Computed values

According to PBEsol, tetragonal ordered Cd0.5Zn0.5Te in P-4m2, no. 115 has an elastic tensor component C13 of 38.87 GPa, an elastic tensor component C33 of 62.60 GPa, an elastic tensor component C44 of 24.38 GPa, a Poisson's ratio (Voigt–Reuss–Hill average) of 0.328, a speed of sound (longitudinal, polycrystalline) of 3.483 km s⁻¹ and a polycrystalline transverse sound velocity of 1.762 km s⁻¹. At the PBE level, rock-salt NaBr in Fm-3m shows a compression modulus of 19 GPa. Measurements on it find a bulk modulus of 19.9 GPa (rocksalt, 293 K). According to PET-OMAD-S (machine-learned potential), geikielite (magnesium titanate) (5 GPa) has a VRH shear modulus G of 92.37 GPa, an isotropic Young's modulus in the Voigt–Reuss–Hill (VRH) scheme of 238.6 GPa, an elastic tensor component C11 of 349.1 GPa, an elastic tensor component C12 of 163.0 GPa, an elastic tensor component C13 of 111.5 GPa and an elastic tensor component C33 of 274.3 GPa. According to HSE06@PBE, tetragonal LiBGeSe4 in I-4, no. 82 has a computed direct band gap of 3.106 eV. According to rVV10, B2NP in I-42d (+1% biaxial strain in the (110) plane) has a hole effective mass m_h* harmonically averaged over directions of 0.705 m0. According to PBEsol, tetragonal NbGe3 in I4/mmm, no. 139 has a density of 7.686 g/cm3, an average nearest-neighbor distance of 2.724 Å, a lattice parameter a of 3.853 Å, a lattice constant c of 9.049 Å and an average nearest-neighbor distance at the 12-coordinate Ge site of 2.889 Å. According to PBE, platinum (-3% equibiaxial strain in (001)) has a near-Fermi-level density of states (DOS, window half-width ≈ 0.2 eV) of 1.808 states/eV per atom, an avg. Fermi velocity v_F of 4.110 10⁵ m/s, an unscreened plasma energy averaged over polarisation directions of 8.731 eV, a free-carrier plasma energy in the ab plane of 8.832 eV, an unscreened plasma frequency along c of 8.526 eV and a product of resistivity and electron mean free path, averaged over directions of 3.622 10⁻¹⁶ Ω m². Experiment gives unstrained Pt (Fm-3m) a plasma energy of 5.15 eV (Drude fit by eye to infrared optical constants). Experiment gives unstrained Pt (fcc, Fm-3m) a plasma energy of 5.15 eV (optical). According to GFN1-xTB (tight binding), zinc-blende beryllium selenide (uniaxial strain ε = +2.4% along [110]) has an atomic volume of 17.3 Å^3/atom. At the PBEsol level, hexagonal hafnium in P6/mmm, no. 191 shows a near-Fermi-level density of states (DOS, window half-width ≈ 0.2 eV) of 0.817 states/eV per atom, an avg. Fermi velocity v_F of 3.654 10⁵ m/s, a VRH shear modulus G of 63.91 GPa, an isotropic Young's modulus in the Voigt–Reuss–Hill (VRH) scheme of 161.8 GPa, an elastic tensor component C11 of 209.4 GPa and an elastic tensor component C12 of 81.92 GPa. In experiments on Hf (P63/mmc), the Young's modulus is 141 GPa (293 K). In experiments on Hf (hcp, P63/mmc), the shear modulus is 56 GPa. According to PBEsol, tetragonal ordered ZnS0.5Se0.5 in P-4m2, no. 115 (-1% equibiaxial strain in (001)) has an elastic tensor component C33 of 104.2 GPa, an elastic tensor component C44 of 42.86 GPa, a strain energy per atom of 1.436 meV atom⁻¹, a mean in-plane normal stress in the tension-positive convention of -0.942 GPa, a Poisson's ratio (Voigt–Reuss–Hill average) of 0.317 and a speed of sound (longitudinal, polycrystalline) of 4.883 km s⁻¹. At the PBEsol level, cubic ordered Na0.75Li0.25Cl in Pm-3m, no. 221 shows an atomic volume of 20.8 Å^3/atom. According to WC, T2-MgAl2C2 has a hole effective mass m_h* harmonically averaged over directions of 0.622 m0. According to GW (G0W0@PBE), tetragonal AlBAs2 in P-4m2, no. 115 (6 GPa) has a computed direct band gap of 1.221 eV. According to SevenNet-l3i5 (machine-learned potential), hexagonal AuLi in P63/mmc, no. 194 has a lowest optical-branch frequency at the BZ center (negative for an imaginary mode) of 71.90 cm-1. According to PBEsol, indium phosphide (uniaxial strain ε = +1.2% along [111]) has a compression modulus of 65 GPa. When unstrained InP (F-43m) is measured, the bulk modulus is 72.5 GPa. At the PBEsol level, WMoCV in P3m1 shows a near-Fermi-level density of states (DOS, window half-width ≈ 0.2 eV) of 0.969 states/eV per atom, an avg. Fermi velocity v_F of 2.689 10⁵ m/s, an unscreened plasma energy averaged over polarisation directions of 4.583 eV, a free-carrier plasma energy in the ab plane of 5.465 eV, an unscreened plasma frequency along c of 1.809 eV and a product of resistivity and electron mean free path, averaged over directions of 8.488 10⁻¹⁶ Ω m². According to LDA, D022 NbNi3 has an atomic volume of 11.6 Å^3/atom. Experiment gives NbNi3 (I4/mmm) a volume of 12.14 Å³/atom (diffraction). At the LDA level, cubic RbKTe in F-43m, no. 216 (remark: doubtful) shows a hole effective mass m_h* harmonically averaged over directions of 2.031 m0. According to AM05, tetragonal CaIrSi3 in I4mm, no. 107 has a near-Fermi-level density of states (DOS, window half-width ≈ 0.2 eV) of 0.375 states/eV per atom. According to PBEsol, rhombohedral calcium cyanamide in R-3m, no. 166 (uniaxial strain ε = +4.5% along [0001]) has a strain energy per atom of 15.52 meV atom⁻¹ and a uniaxial stress (+ tensile, − compressive) of 8.152 GPa. At the vdW-DF-C09 level, tetragonal Mg2AgAu in P4/mmm, no. 123 shows a near-Fermi-level density of states (DOS, window half-width ≈ 0.4 eV) of 0.286 states/eV per atom. At the PBEsol level, fergusonite LaNbO4 in C2/c shows an atomic volume of 13.5 Å^3/atom. In experiments on it, the volume is 13.85 Å³/atom (diffraction). At the r²SCAN level, orthorhombic W2PdB2 in Immm, no. 71 shows a compression modulus of 311 GPa. At the r²SCAN level, tetragonal calcium disilicide in I41/amd, no. 141 shows a near-Fermi-level density of states (DOS, window half-width ≈ 0.2 eV) of 0.247 states/eV per atom, an unscreened plasma energy averaged over polarisation directions of 4.070 eV, a free-carrier plasma energy in the ab plane of 4.473 eV, an unscreened plasma frequency along c of 3.108 eV, a product of resistivity and electron mean free path, averaged over directions of 22.48 10⁻¹⁶ Ω m² and an in-plane ρ_0 × λ (⊥ c) of 19.32 10⁻¹⁶ Ω m².